Benchmark for Cs2Zr(IO3)6 (R-3)

Volume
- calculated, r2SCAN: 17.79 Å³/atom
- experiment: 17.35 Å³/atom (diffraction)